Computed values

We ran LDA on B4N3As in Imm2 and found that its DOS within ~0.2 eV of E_F is 0.049 states/eV per atom.
When WNb2 in Fmmm is calculated with PBEsol, the ρ is 12.20 g/cm3, the nearest-neighbor distance averaged over all atoms is 2.760 Å, the a-axis lattice constant is 3.211 Å, the b is 4.560 Å, the length of lattice vector c is 13.74 Å and the average distance from the Nb site to its 8 nearest neighbors is 2.802 Å.
When LaGaO3 in Pm-3m is calculated with optB88-vdW, the electron effective mass m* is 0.30 m₀.
When SrCaFe2O6 in P4/mmm is calculated with PBEsol, the net spin moment is 0.70 μ_B/atom.
When Y2ZnO4 in R3m (-4.5% biaxial (11-20) strain at constant perpendicular cell length) is calculated with revPBE (remark: doubtful), the m_h* (harmonic average over directions) is 2.026 m₀.
When rutile-type RuO2 (+1.2% biaxial strain parallel to (001)) is calculated with r²SCAN, the DOS within ~0.2 eV of E_F is 0.515 states/eV per atom, the energy relative to the unstrained structure is 3.794 meV/atom and the mean in-plane stress (negative in compression) is 4.934 GPa.
We ran PBE on Ni3Si in Pm-3m and found that its ⟨v_F⟩ is 1.618 10⁵ m/s, its G_VRH is 105.0 GPa, its Young's modulus (Voigt–Reuss–Hill average) is 270.3 GPa, its C11 is 313.5 GPa, its C12 is 161.2 GPa and its C44 is 130.1 GPa. When it is measured, the Young's modulus is 139.3 GPa.
When In2ZnO4 in R3m is calculated with PBE, the average volume per atom is 13.6 Å³ per atom.
We ran r²SCAN+rVV10 on SnSSe in Cm (uniaxial [010] strain of +2%, laterally clamped) and found that its calculated minimum direct band gap is 0.947 eV.
We ran MACE-MPA-0 (machine-learned potential) on PbSnO3 in Amm2 (uniaxial strain ε = -2% along [001]) and found that its average volume per atom is 14.2 Å³ per atom. In experiments on unstrained PbSnO3 (Fd-3m), the volume is 15.39 Å³/atom (diffraction).
When SnGeSi4 in Imm2 (+0.5% biaxial strain parallel to (001)) is calculated with PBEsol, the energy relative to the unstrained structure is 0.448 meV/atom and the mean in-plane stress (negative in compression) is 0.669 GPa.
We ran PBE on WMo6C7 in Cm (+1% biaxial strain in the (100) plane) and found that its a-axis lattice constant is 7.551 Å, its b is 2.946 Å, its length of lattice vector c is 13.34 Å, its ρ is 9.446 g/cm3, its nearest-neighbor distance averaged over all atoms is 2.192 Å and its min. W–1NN distance is 2.188 Å.
When MgSi3 in P-6m2 is calculated with PBE, the a-axis lattice constant is 3.043 Å, the length of lattice vector c is 8.256 Å, the ρ is 2.723 g/cm3 and the nearest-neighbor distance averaged over all atoms is 2.650 Å.
When zinc-blende ZnSe in F-43m is calculated with PBEsol, the bulk modulus B_0 is 65 GPa. As measured, it has a bulk modulus of 62.4 GPa.
When epsilon-FeSi in P2_13 (uniaxial [001] strain of -3%, laterally clamped) is calculated with PBE, the energy relative to the unstrained structure is 13.33 meV/atom and the stress along the uniaxial loading direction (positive for tension) is -13.36 GPa.
We ran PBE on Li3Bi in P6_3/mmc (uniaxial strain ε = -2.4% along [0001]) and found that its a-axis lattice constant is 4.791 Å, its length of lattice vector c is 8.306 Å, its ρ is 4.622 g/cm3, its nearest-neighbor distance averaged over all atoms is 2.730 Å, its min. Li–1NN distance is 2.694 Å and its maximum first-shell bond length around lithium is 3.127 Å. Measurements on unstrained Li3Bi (cubic, Fm-3m) find a density of 5.03 g/cm³ (X-ray).
When SrFePt in Imma (uniaxial strain ε = -2.4% along [100]) is calculated with PBEsol, the DOS within ~0.2 eV of E_F is 0.733 states/eV per atom, the spin polarization P close to the Fermi level is -44.04 %, the maximum local spin moment is 2.605 μ_B, the energy relative to the unstrained structure is 3.558 meV/atom and the stress along the uniaxial loading direction (positive for tension) is -2.742 GPa.
When Sc2PdIn in F-43m is calculated with r²SCAN, the ρ is 6.669 g/cm3, the nearest-neighbor distance averaged over all atoms is 2.930 Å, the a-axis lattice constant is 6.767 Å and the average distance from the Sc site to its 8 nearest neighbors is 2.930 Å.
We ran PBE+U on NaMn7O12 in Im-3 and found that its maximum local spin moment is 3.970 μ_B.
When BaPbTi2O6 in Amm2 (at a pressure of 6 GPa) is calculated with PBEsol+U, the electron effective mass m* is 0.70 m₀.
We ran r²SCAN on TiTaGe2Si2 in F222 (+3% shear strain between [010] and [001]) and found that its nearest-neighbor distance averaged over all atoms is 2.563 Å, its min. Ge–1NN distance is 2.543 Å and its maximum first-shell bond length around germanium is 2.878 Å.
When CoAs2 in Pa-3 is calculated with PET-OMat-S (machine-learned potential), the E − E(P21/c) is 176.8 meV/atom.
When HgZnS2 in P3m1 is calculated with PBE (remark: doubtful: it includes the strain energy of another functional's geometry), the formation energy from the elements is -0.43 eV per atom.
When AuNiO2 in P-4m2 is calculated with TPSS, the DOS within ~0.2 eV of E_F is 0.613 states/eV per atom.